Calculated properties

PbCd4S5 in #139 was studied in DFT-PBEsol, where its D_calc equals 6.473 g/cm^3, its mean nearest-neighbour distance equals 2.680 Å, its length of lattice vector a equals 3.914 Å, its c-axis length equals 27.37 Å and its average of the 6 shortest interatomic distances from the Cd site equals 2.747 Å. Within DFT-PBE, WCr3O8 in #6 is found to have a N(E) within ~0.4 eV of E_F of 0.327 states/eV per atom, an electron spin polarization in an energy window around E_F of 76.68 % and a largest on-site spin moment of 2.131 Bohr magnetons. Within PET-OMat-S (machine-learned potential), Hf3TiO8 in P-4m2 (at 12 GPa) is found to have a mean atomic volume of 10.3 Å^3/atom. diamond cubic Sn was studied in vdW-DF2, where its mean atomic volume equals 41.6 Å^3/atom. In experiments on it, the volume is 34.19 Å³/atom (diffraction).